r2SCAN+U predicts that Sr2CoSbO6 in P-1 has a V/N of 12 Å3/atom. r2SCAN+rVV10 predicts that RhSbSe in P213 has a V/N of 20 Å3/atom. PBEsol predicts that Li$_{5}$MgSi$_{2}$ in P$\bar{4}$m2 has a V/N of 15 Å3/atom. r2SCAN+rVV10 predicts that IrTeI in P$\bar{3}$m1 has a V/N of 27 Å3/atom. r2SCAN+rVV10 predicts that TaPt$_{2}$ in Cmcm has a V/N of 16 Å3/atom. Experiment gives it a volume of 15.90 Å³/atom (diffraction). r2SCAN+rVV10 gives Se$_{6}$Br$_{2}$ in C2 a V/N of 29 Å3/atom. r2SCAN predicts that ordered Mg$_{0.75}$Cd$_{0.25}$ in I4/mmm has a V/N of 22 Å3/atom. r2SCAN predicts that Mg$_{2}$NbB$_{4}$ in Immm has a V/N of 11 Å3/atom. r2SCAN+rVV10 predicts that InS (indium monosulfide) in Pnma has a V/N of 26 Å3/atom. In experiments on InS (Pnnm), the volume is 23.29 Å³/atom (diffraction). r2SCAN predicts that SrCdGe$_{2}$O$_{6}$ in R3 has a V/N of 12 Å3/atom. r2SCAN predicts that Sr2NbO4 in P4/mmm has a V/N of 15 Å3/atom. r2SCAN gives CaAs$_{2}$O$_{6}$ in P$\bar{3}$1m a V/N of 11 Å3/atom.